cadmium metastannate (space group R32, #155) (+3% isotropic strain within the (11-20) plane) was studied in PBE (remark: doubtful), where its hole mass (harmonic mean over directions) equals 1.660 m_e and its energy relative to the unstrained cell equals 12.55 meV/atom.

filled skutterudite LaFe4P12 (+1.5% isotropic strain within the (001) plane) was studied in PBEsol, where its volume equals 14.0 Å³ per atom. Experiment gives unstrained LaFe4P12 (Im-3) a volume of 14.13 Å³/atom (diffraction).

InBAl2P4 (space group P3m1, #156) was studied in PBEsol, where its theoretical band gap equals 0.00 eV.

In10GaSn (space group C2) was studied in PBE, where its formation energy equals 0.02 eV per atom.

Within PBEsol, K3ClBr2 (space group P-6m2, #187) (ordered P-6m2 structure with 19% unlike-atom pairs) is found to have an energy relative to the P-6m2 order with 38% unlike pairs of 1.509 meV/atom.

Within r2SCAN, B2 AlRu (space group Pm-3m, #221) is found to have a volume of 13.3 Å³ per atom. In experiments on it, the volume is 13.39 Å³/atom (diffraction).

Co3NiSi8 (space group Cmmm) was studied in r2SCAN (remark: doubtful: it includes the strain energy of another functional's geometry), where its formation energy equals -0.43 eV per atom.

strontium orthoplumbate (space group Pbam, #55) was studied in r2SCAN, where its lattice constant a equals 6.183 Å, its lattice constant b equals 10.14 Å, its lattice constant c equals 3.522 Å, its density equals 6.715 g/cm³ and its mean distance to the nearest neighbour equals 2.289 Å. Experimentally, Sr2PbO4 (Pbam) has a = 6.155, b = 10.06, c = 3.498 Å (diffraction, on the paper's own axes).

Within MACE-MPA-0 (machine-learned potential), B27 titanium monosilicide (uniaxially strained by +3% along [010], zero transverse strain) is found to have an energy relative to the unstrained cell of 10.12 meV/atom and a uniaxial stress, positive in tension of 7.131 GPa.

Within bond-order (force field), Cd5SeTe4 (space group R3m) is found to have a bulk modulus of 39 GPa.

CsHgIBr2 (space group P4/mmm, #123) was studied in PET-OMAD-S (machine-learned potential), where its bulk modulus equals 25 GPa.

Within PBEsol, BiSbS3 (space group Pnma, #62) (keeping the BiSbSe3 lattice) is found to have a mean distance to the nearest neighbour of 2.590 Å and a mean distance from the S site to its first shell of neighbours of 2.710 Å.

CuGaAsBr (space group I212121, #24) was studied in MACE-MPA-0 (machine-learned potential), where its formation energy equals -0.26 eV per atom.

Within PBE, AgNiAl3 (space group P3m1, #156) is found to have a resistivity times mean free path, ρλ (along c) of 19.87 10⁻¹⁶ Ω m².

Within PBE, Hf2ZrGeO8 (space group Amm2, #38) is found to have a density of 7.996 g/cm³, a mean distance to the nearest neighbour of 1.965 Å, a lattice constant a of 3.621 Å, a lattice constant b of 6.900 Å, a lattice constant c of 10.79 Å and a mean distance from the Ge site to its 8 nearest neighbours of 2.196 Å.

TiCo6Ge3Si3 (space group P3m1, #156) was studied in r2SCAN, where its net magnetic moment equals 0.26 μB per atom.